Calculated properties

1. Ru3Al4 [Cm, #8]: r2SCAN (remark: doubtful: it includes the strain energy of another functional's geometry) E_f -0.46 eV/atom
2. siderite (FeCO3), spins alternating (10-10) planes: PBEsol atomic volume 9.4 Å3/atom; vs experiment: FeCO3 (R-3c): volume 9.75 Å³/atom (diffraction)
3. α-CsSnI3 [Pm-3m], +2% uniaxial strain along [001], other dimensions held: mBJ calculated E_gap 0.74 eV
4. PtPd4NiSi3 [Pm]: SevenNet-0 (machine-learned potential) (remark: doubtful: it relaxed to a cell whose proportions differ from the given one's by over 8%) frequency of the lowest Γ-point optical mode (negative values denote imaginary frequencies) 46.60 cm-1
5. B2 MgSc [Pm-3m, #221], -1% uniaxial strain along [110]: r2SCAN+rVV10 density of states within about 0.2 eV of the Fermi energy 1.066 states/eV per atom, average v_F 3.563 10⁵ m/s, energy relative to the unstrained structure 0.533 meV atom⁻¹, uniaxial stress σ (positive in tension) -0.747 GPa
6. FePtPdNi [Cmmm, #65], +1.5% biaxial strain in the (001) plane, other dimensions held: PBE total magnetic moment per atom 1.07 Bohr magnetons per atom
7. HfZr6CN6 [Cm, #8], +1.5% biaxial strain in the (100) plane: PET-MAD-S 1.6 (machine-learned potential) atomic volume 12.5 Å3/atom
8. AgCuCl2 [P3m1], at 4 GPa: GFN1-xTB (tight binding) calculated E_g^dir 1.598 eV
9. ZrTiC2 [P2/m]: optB86b-vdW atomic volume 12.0 Å3/atom
10. TiSi2GeO8 [P-1], on the lattice of SnSi2GeO8: PBE0 calculated E_gap 4.08 eV
11. WMoGeSi3 [P4mm], +3.6% biaxial strain in the (001) plane: PET-MAD-S 1.6 (machine-learned potential) energy relative to the unstrained structure 46.19 meV atom⁻¹, mean in-plane stress σ_∥ (positive = tensile) 14.18 GPa
12. CaFe2TiO6 [R3]: MACE-MPA-0 (machine-learned potential) frequency of the lowest Γ-point optical mode (negative values denote imaginary frequencies) 142.9 cm-1
13. Ni3S2 [R32, #155], -2.4% uniaxial strain along [11-20]: LDA density of states within about 0.2 eV of the Fermi energy 0.380 states/eV per atom
14. CaFeSi2O6 [C2/c, #15], spins alternating (001) planes: PBEsol density 3.686 g/cm3, average distance from each atom to its closest neighbor 1.737 Å; vs experiment: CaFeSi2O6 (hedenbergite (monoclinic pyroxene), C2/c): density 3.55 g/cm³
15. NaHgAs [P4/nmm, #129]: PBE+D3(BJ) frequency of the lowest Γ-point optical mode (negative values denote imaginary frequencies) -37.95 cm-1
16. Hf2TiSe4Te2 [P3m1, #156], +2.4% biaxial strain in the (0001) plane: PBE+D3(BJ) (remark: doubtful) density of states within about 0.2 eV of the Fermi energy 0.217 states/eV per atom
17. MgZn4O5 [R3m], +3% biaxial strain in the (0001) plane: PBE atomic volume 12.8 Å3/atom
18. ordered GeS0.25Se0.5Te0.25 [Pm, #6], +2% biaxial strain in the (001) plane: PBE0@PBE calculated E_g^dir 1.872 eV
19. CsInHf2O6 [P4/mmm, #123]: PBE (remark: without LO-TO splitting) ω_max(Γ) 837 cm-1
20. In2Ga2P3As [R3m], +1.5% uniaxial strain along [0001]: r2SCAN average electron effective mass 0.07 m_0
21. Ba2ZrS4 [I4/mmm, #139], -1% biaxial strain in the (001) plane: PET-OMAD-S (machine-learned potential) energy relative to the unstrained structure 2.319 meV atom⁻¹, mean in-plane stress σ_∥ (positive = tensile) -1.406 GPa
22. HfPdSe2Te2 [Pm, #6]: PBE+D3(BJ) atomic volume 23.9 Å3/atom
23. La2Si2O7 [P21/m, #11], +0.5% biaxial strain in the (001) plane: HSE06 calculated E_gap 6.68 eV
24. GeBi3SbS7 [P3m1, #156]: LDA frequency of the lowest Γ-point optical mode (negative values denote imaginary frequencies) 11.30 cm-1
25. VTa2NbC4 [Pmm2, #25], -1.5% uniaxial strain along [100]: r2SCAN+rVV10 calculated E_gap 0.00 eV
26. HfZrN2 [P-6m2], P-6m2 order with 50% unlike pairs: MS2 (remark: doubtful: the k-mesh, or the interpolation on it, may be too coarse) density of states within about 0.4 eV of the Fermi energy 0.246 states/eV per atom
27. alpha-CdIn2Se4, +2.25% shear strain between [110] and [001]: PET-OMAD-S+D3(BJ) (machine-learned potential) energy relative to the unstrained structure 1.010 meV atom⁻¹, τ_shear 0.528 GPa
28. HfNiSi2 [Pmma, #51], at 12 GPa: r2SCAN atomic volume 13.9 Å3/atom
29. AgFeGa4Se8 [C2, #5]: PBE shortest Ag–neighbor distance in the first coordination shell 2.633 Å, largest Ag–ligand distance in the first coordination shell 2.642 Å
30. CoNiGeSi [Pmc21], -2% uniaxial strain along [001]: PBEsol cell parameter a 3.314 Å, b lattice parameter 5.762 Å, c-axis lattice parameter 5.134 Å, density 7.396 g/cm3, average distance from each atom to its closest neighbor 2.279 Å, shortest Ge–neighbor distance in the first coordination shell 2.310 Å
31. Nb2O5 [Cmmm, #65]: r2SCAN+rVV10 E_f -2.89 eV/atom; vs experiment: Nb2O5 (phase not stated): formation enthalpy -462.96 kcal/mol (298 K)
32. ordered AlP0.75As0.25 [R3m, #160]: PET-MAD-S 1.6 (machine-learned potential) c44 40.08 GPa, Poisson's ratio (Voigt–Reuss–Hill average) 0.252, estimated Vickers hardness (empirical correlation) 6.837 GPa, longitudinal wave speed c_L in a polycrystal 7.099 km/s, v_t (polycrystal) 4.085 km/s, Debye temperature (elastic) 488.8 K